DFT results

When Br at the Se position (site 1 of 2) in ordered MgS0.5Se0.5 in R3m (sublattice concentration 1/8) is calculated with r2SCAN meta-GGA, the length of lattice vector a is 4.119 Å, the c-axis lattice parameter is 40.44 Å, the avg. dopant–NN distance (4 neighbors) is 2.747 Å and the volume change per atom is 1.309 %.
When I at the Te position (site 2 of 3) in Cd5HgS3Te3 in P3m1 (sublattice concentration 1/9) is calculated with DFT (PBEsol), the length of lattice vector a is 4.368 Å, the avg. dopant–NN distance (4 neighbors) is 3.018 Å and the volume change per atom is 1.090 %.
We ran DFT (PBE) on TiSi2C3 in I-4m2 and found that its length of lattice vector a is 3.165 Å and its c-axis lattice parameter is 13.67 Å.
When Sb at the Mo position in NbMoCN in P3m1 (dopant: Sb, 25%) is calculated with r2SCAN meta-GGA, the length of lattice vector a is 3.028 Å, the c-axis lattice parameter is 5.539 Å, the avg. dopant–NN distance (6 neighbors) is 2.302 Å and the volume change per atom is 5.029 %.
When ScTaCO in P-6m2 is calculated with DFT (PBEsol), the length of lattice vector a is 3.113 Å and the c-axis lattice parameter is 10.74 Å.
We ran DFT (PBE) on Si at the P position (next to 1 Ga and 3 In) in In2Ga2AlP5 in R3m (dopant: Si, 20%) and found that its length of lattice vector a is 3.983 Å, its c-axis lattice parameter is 50.67 Å, its avg. dopant–NN distance (4 neighbors) is 2.577 Å and its volume change per atom is 0.797 %.
When P at the S position in PbS2 (lead(IV) sulfide) in I4/mcm (sublattice concentration 1/16) is calculated with DFT (PBEsol), the length of lattice vector a is 6.045 Å, the c-axis lattice parameter is 7.489 Å, the mean distance between the dopant and the closest atom is 2.106 Å and the volume change per atom is -0.241 %.
We ran DFT-LDA on CoNiSi4 in R-3m and found that its length of lattice vector a is 3.749 Å and its c-axis lattice parameter is 18.41 Å.
When ilmenite NaSbO3 in R-3 is calculated with r2SCAN meta-GGA, the length of lattice vector a is 5.311 Å, the c-axis lattice parameter is 15.85 Å, the density ρ is 4.960 g/cm³, the mean NN distance is 2.050 Å and the average distance from Sb to its 6 nearest neighbors is 2.002 Å. As measured, it has a = 5.33, c = 15.98 Å (E2_2 (ilmenite type)) and a density of 4.95 g/cm³ (brizziite, calculated from X-ray cell).
When Ge substituting for Al in InAlP2 in P-4m2 (1 in 8) is calculated with r2SCAN meta-GGA, the length of lattice vector a is 4.032 Å, the c-axis lattice parameter is 11.34 Å, the avg. dopant–NN distance (4 neighbors) is 2.441 Å and the volume change per atom is 0.465 %.
We ran DFT (PBE) on Ge at the P position in ordered GaSb0.25P0.75 in P-43m (sublattice concentration 1/12) and found that its length of lattice vector a is 5.699 Å, its avg. dopant–NN distance (4 neighbors) is 2.468 Å and its volume change per atom is 0.750 %.
We ran DFT (PBEsol) on WO3 (tungsten(VI) oxide) in Pm-3m and found that its length of lattice vector a is 3.801 Å. When it is measured, a = 3.772 Å (powder).